{"compound": "Heusler YCu2In", "space_group": "Fm-3m", "method": "DFT-PBE", "volume per atom [Å^3/atom]": 18.4, "experiment": "volume = 17.98 Å³/atom (diffraction)"}
{"compound": "Pt3P2", "space_group": "Ibam", "method": "DFT (r2SCAN)", "mass density [g/cc]": 13.85, "energy relative to the most stable decomposition products [meV per atom]": 123, "cohesive energy (E_coh) [eV/atom]": 5.19, "density of states at the Fermi level [per eV per atom]": 0.22}
{"compound": "KZnP", "space_group": "P63/mmc", "method": "hybrid DFT (HSE06)", "calculated bandgap [eV]": 1.67}
{"compound": "Hg2Nb2O7", "space_group": "Fd-3m", "method": "DFT (r2SCAN)", "mass density [g/cc]": 8.06, "energy relative to the most stable decomposition products [meV per atom]": -11, "cohesive energy (E_coh) [eV/atom]": 5.06}
{"compound": "(2 1 1) Th2Ni surface", "space_group": "I4/mcm", "system": "non-spin-polarized", "method": "DFT-PBE", "electron work function [eV]": 3.35}
{"compound": "LaPdGeSi2", "space_group": "I4mm", "method": "DFT (r2SCAN)", "magnetic moment per atom [μ_B/atom]": 0.00}
{"compound": "PdSnF8", "space_group": "C2", "method": "hybrid DFT (HSE06)", "calculated bandgap [eV]": 2.85}
{"compound": "TlCaF3", "space_group": "R3c", "method": "DFT (r2SCAN)", "mass density [g/cc]": 5.73, "energy relative to the most stable decomposition products [meV per atom]": 35, "cohesive energy (E_coh) [eV/atom]": 4.63}
{"compound": "−2%-strained Al35Ga10In3N48 containing Sn as an impurity", "method": "HSE (32% exact exchange)", "formation energy ΔEf from strain-free parent binaries [meV per cation]": 83}
{"compound": "CdSc2S4", "space_group": "Fd-3m", "system": "P at the S position (P_S)", "method": "r2SCAN, against HSE06's band edges", "min(ET − EV, EC − ET) for the deepest defect level [eV]": 0.95, "height of the impurity acceptor level above the valence-band edge [eV]": 0.95}
{"compound": "(10-14) MgSO4 surface", "space_group": "R-3c", "method": "DFT (r2SCAN)", "surface formation energy [J m-2]": 0.39}
{"compound": "(0 0 1) Rh2Ir2Be3 surface", "space_group": "I4/mmm", "method": "RPBE", "RPBE-calculated nitrogen adsorption energy ΔE_N* [eV]": -0.54, "RPBE-calculated oxygen adsorption energy ΔE_O* [eV]": 0.55, "nitrogen adsorption energy minus oxygen adsorption energy calculated with the RPBE functional [eV]": -1.09}